crystal; symmetry; system; theory; remark; result; lab value
antiperovskite ZnCo₃C; -; spin polarization neglected; PBE; doubtful; N(E) within ~0.4 eV of E_F 0.947 states/eV per atom; -
fcc titanium; -; -; SCAN; -; C44 72.08 GPa; -
MoWO₅; #107; 3 GPa; r2SCAN; -; calculated bandgap 0.00 eV; -
Sn₂Si₃; #44; -; GFN1-xTB (tight binding); -; average volume per atom 26.0 Å³ per atom; -
MoZrN2; P-6m2; -; PET-OMAD-S (machine-learned potential); -; formation energy -1.12 eV/atom; -
Fe₂Co₃Ni₃; #47; -; PBE; -; average volume per atom 11.1 Å³ per atom; -
ZrRuN₂; #166; 10 GPa; rSCAN; -; calculated smallest direct gap 0.982 eV; -
beta-cristobalite SiO2; I-42d; -; Vashishta (force field); -; average volume per atom 14.5 Å³ per atom; SiO2 (P3221): volume 13.03 Å³/atom (diffraction)